Fe4Mn3O24V6 (space group P-1) | r2SCAN+U | maximum local moment m_max: 4.14 μB | magnetization: 0.00 T | energy by which FM order is favored over the best competing order: -25 meV per magnetic atom
Sn6SiO8 (space group F-43m) | r2SCANh | E_f: -1.7 eV atom⁻¹
InSb2Te4 (space group R-3m), pH: 7 | a Pourbaix diagram (r2SCAN+rVV10, with tabulated energies of ions and oxides) | ΔG_pbx (pH 7, 1.23 V): 3.90 eV atom⁻¹ | atomic fraction lost to dissolution or gas evolution at pH 7 and 1.23 V (excluding O and H): 79 % | volume ratio of oxygen-containing solid products to the parent phase at pH 7 and 1.23 V: 0.2
NTi2Zr (space group Cmmm) | DFT (r2SCAN) | ratio of the second-largest to the largest principal plasma energy: 0.88 | solar-weighted absorptance of a planar surface: 43 % | luminous transmittance in daylight (10 nm film): 23 % | localised surface plasmon Q factor (−ε1/ε2) for 633 nm light: 0.14 | reflectance (633 nm): 60 % | absolute reflectance anisotropy between polarizations at 633 nm: 6 points